First-principles data

Q: What does GGA-PBEsol give for ScPdSi (P-6m2)?
A: The bulk elastic modulus is 134 GPa.

Task: estimate the DD-r²SCANH result for YScIn2N4 (R-3m, no. 166).
Answer: calculated lowest direct bandgap 3.245 eV

Q: What does r2SCAN meta-GGA give for HgCd3SeTe3 (P3m1, no. 156)?
A: The hole effective mass (harmonic mean over directions) is 0.123 m_e.

Task: estimate the rVV10 result for trigonal Se (P3121) (-0.75% biaxial strain in the (10-10) plane).
Answer: wavenumber of the lowest-lying optical phonon at the Brillouin zone centre (negative if imaginary) 114.8 1/cm

Task: estimate the N12 result for B-V2O5 (C2/c) (+1.5% shear strain between [001] and [010]).
Answer: strain energy 0.239 meV/atom and shearing stress 0.491 GPa

Task: estimate the GGA-PBEsol result for Ta2AuAl (I4/mmm, no. 139).
Answer: C13 140.4 GPa, C33 289.0 GPa, C44 118.4 GPa, direction-averaged ωp 5.350 eV, in-plane Drude plasma frequency 5.934 eV and (ρλ)_avg over directions 11.61 10⁻¹⁶ Ω m²

Task: estimate the r2SCAN meta-GGA result for Cs2TiI2Br4 (I4/mmm, no. 139).
Answer: hole effective mass (harmonic mean over directions) 1.083 m_e and highest phonon frequency at q = 0 for the cell used in the calculation 254.0 1/cm

Task: estimate the r2SCAN meta-GGA result for Zn2SnTe2Se2 (P2) (at 6 GPa) (remark: without LO-TO splitting).
Answer: maximum zone-center phonon frequency (no LO-TO splitting) 236 1/cm

Task: estimate the PET-MAD-S 1.6 (machine-learned potential) result for chalcopyrite AgGaTe2.
Answer: atomic volume 30.8 Å³ per atom
When it is measured, the volume is 29.51 Å³/atom (diffraction).

Task: estimate the DFT-LDA result for AuPd2Zn (P4/mmm, no. 123) (remark: doubtful).
Answer: average electron speed at the Fermi level 4.741 10⁵ m/s

Task: estimate the HSE06 hybrid DFT result for Ru2NiAl3 (P4/mmm, no. 123).
Answer: electronic density of states near the Fermi level (within about 0.2 eV) 0.295 states/eV per atom

Q: What does MACE-MPA-0 (machine-learned potential) give for Ge6SiC (R3m) (-0.5% uniaxial strain along [0001])?
A: The atomic volume is 20.1 Å³ per atom.

Task: estimate the HSE06 hybrid DFT result for tetragonal YC2 (I4/mmm) (+1% uniaxial strain along [110]).
Answer: calculated Eg 0.00 eV
In experiments on unstrained YC2 (CaC2 type (C11a), body-centred tetragonal, I4/mmm), the band gap is 0 eV (a metal, no gap).

Task: estimate the GGA-PBEsol result for NbVW2 (Fm-3m).
Answer: electronic density of states near the Fermi level (within about 0.2 eV) 0.721 states/eV per atom, average electron speed at the Fermi level 6.351 10⁵ m/s, Hill shear modulus 77.42 GPa, E_VRH 210.8 GPa, C11 399.1 GPa and C12 180.9 GPa

Q: What does r2SCAN meta-GGA give for Ca2ZnO3 (Cc, no. 9)?
A: The atomic volume is 15.3 Å³ per atom.

Q: What does PET-OMAD-S (machine-learned potential) give for W2Mo4RuIr (Pmmm, no. 47)?
A: The bulk elastic modulus is 285 GPa.